## ordered Mg0.5Zn0.5O (010) surface (Pmc21, #26), 16.8 Å film
DFT-LDA results
calculated VBM–CBM gap: 1.80 eV
measured: Mg0.5Zn0.5O (alloy): band gap = 4.5 eV (film, metastable solid solution)

## ordered Hf0.5Zr0.5GeO4 (I-4m2, #119)
HSE06 hybrid DFT results
calculated VBM–CBM gap: 5.81 eV

## CrBr3 (R-3), sheet, 2 layers
rev-vdW-DF2 results
calculated VBM–CBM gap: 1.42 eV
measured: bulk CrBr3 (R-3): optical gap = 1.68 eV (4.2 K, optical absorption)

## PtAuSn6Ge2 (P1, #1)
DFT (PBE) results
calculated VBM–CBM gap: 0.00 eV